Calculated properties

According to r2SCAN, Zr30GaSn18Si5 in R-3m has a mean atomic volume of 21 A^3/atom.
According to r2SCANh, hexagonal antiperovskite Ba3SbN in P63/mmc has a mean atomic volume of 33 A^3/atom.
At the r2SCAN level, Nb5Se in Cmmm (no spin) shows an E_form of -0.1 eV per atom.
According to r2SCAN, Cu3IO4 in Fm-3m has an E_form of -0.6 eV per atom.
According to G0W0 with spin-orbit coupling, Ge3P4 in P-43m has a calculated bandgap of 0.8 eV.
At the r2SCAN+rVV10 level, Sr3Ir2O7 in P2/c shows a density of 8.02 g/cm³, an energy relative to the most stable decomposition products of 28 meV atom⁻¹ and an atomization energy per atom of 5.49 eV per atom.
According to r2SCAN, F in an interstitial position (F_i) in anticotunnite magnesium silicide (remark: with the framework broken) has a binding energy for single-F insertion of 4.09 eV.
According to r2SCAN, the AlZr6N4 (130) surface in Cmcm has a specific surface energy of 1.6 J/m^2.
According to r2SCAN, the (10-17) surface of KLaO2 in R-3m has a specific surface energy of 0.6 J/m^2.
According to r2SCAN, Pt2Au3 in R-3m has a modulus of elasticity in shear of 41 GPa and a tensile modulus of 114 GPa.
At the optB88-vdW level, KTl2CuO2 in Pnnm shows an E_form of -0.9 eV per atom.
At the r2SCAN+U level, lead nickelate in R3c shows a net spin moment of 0.0 Bohr magnetons per atom.
At the r2SCAN+rVV10 level, Sc3TiN4 in R-3m shows a net spin moment of 0.0 Bohr magnetons per atom.
According to r2SCAN, Sc3Ni4Ge4 in Immm has a surface energy of the most stable facet and termination of 1.32 J/m^2.
According to r2SCAN+rVV10, ScGa2 in Cmmm has a mean atomic volume of 17 A^3/atom. In the lab, ScGa2 (Imma) shows a volume of 18.06 Å³/atom (diffraction).
According to G0W0 with the Wannier-Mott model (from r2SCAN), Ag2HgGeSe3S in Cm (remark: with the binding by the Wannier-Mott model) has a calculated G0W0+BSE optical gap of 0.73 eV and an energy of the lowest-lying direct excitonic state at the G₀W₀+BSE level of 0.73 eV.
According to LDA, La5Si3 in P63/mcm has an E_form of -0.5 eV per atom.
At the r2SCAN level, Sr10O(PO4)6 in P3 shows an E_form of -3.1 eV per atom.
According to r2SCAN, Heusler Ni2TaAl has a net spin moment of 0.0 Bohr magnetons per atom.
According to r2SCAN, Rb3(O2)2F in Immm has a bulk modulus of 24 GPa.
According to the study of doping limits (r2SCAN+rVV10, against HSE06's band edges), Cu2HgSiTe3Se in Cm has an n-type doping limit below the conduction band minimum of 0.297 eV and a p-type Fermi-level pinning energy above the valence-band maximum of -0.16 eV.
At the r2SCAN+U level, LiWMoO3(PO4)2 in Cm shows a mean atomic volume of 12 A^3/atom.
At the RPBE level, the GaTi3N2 (10-10) surface in P63/mmc (remark: on (10−10), with the saddle 0.09 eV below the gas) shows an Ea(H2O(g) dissociative adsorption, RPBE) of 0.00 eV.
According to r2SCAN, the (001) surface of Ni5B3 in Cmcm (no spin) has a specific surface energy of 1.8 J/m^2.